Computed values

| Crystal | Space group | Functional | Result | lab value |
|---|---|---|---|---|
| RhTi$_{2}$H$_{2}$ | I4/mmm | r2SCAN+D3 | maximum magnetic moment on an individual atom 0.15 μB; μ_0M_s 0.14 T; magnitude of the spin polarization at the Fermi level 22 %; ferromagnetic stabilization energy relative to the lowest competing magnetic order 2.6 meV per magnetic atom | - |
| FeLiRb$_{2}$As$_{2}$ | P-4m2 | r2SCAN+rVV10 | maximum magnetic moment on an individual atom 3.40 μB; μ_0M_s 0.00 T; ferromagnetic stabilization energy relative to the lowest competing magnetic order -380 meV per magnetic atom | - |
| Cu2Sb-type Fe$_{2}$As | - | r2SCAN | maximum magnetic moment on an individual atom 2.91 μB; μ_0M_s 0.98 T | ordered moment = 2.05 μB (Cu2Sb type, for Fe, M(II) site) |
| PdTlRb$_{2}$Cl$_{5}$ | P4/nmm | r2SCAN | maximum magnetic moment on an individual atom 0.82 μB; μ_0M_s 0.00 T; ferromagnetic stabilization energy relative to the lowest competing magnetic order -83 meV per magnetic atom | - |
| Zr5Ga3 | P63/mcm | r2SCAN | maximum magnetic moment on an individual atom 0.24 μB; μ_0M_s 0.09 T; magnitude of the spin polarization at the Fermi level 13 %; ferromagnetic stabilization energy relative to the lowest competing magnetic order 5 meV per magnetic atom | - |
| Mn$_{2}$O$_{3}$ | C2/c | r2SCAN+U | maximum magnetic moment on an individual atom 3.29 μB; μ_0M_s 0.00 T; ferromagnetic stabilization energy relative to the lowest competing magnetic order -24.1 meV per magnetic atom | Mn2O3 (Pbca): ordered moment = 4.2 μB (for Mn, 2 K, neutron powder diffraction) |
| NiTiB | Pnma | r2SCAN | maximum magnetic moment on an individual atom 0.15 μB; μ_0M_s 0.15 T; magnitude of the spin polarization at the Fermi level 4 %; ferromagnetic stabilization energy relative to the lowest competing magnetic order 2 meV per magnetic atom | - |
| LaNiO3 | Pm-3m | r2SCAN | maximum magnetic moment on an individual atom 1.00 μB; μ_0M_s 0.21 T; magnitude of the spin polarization at the Fermi level 100 % | - |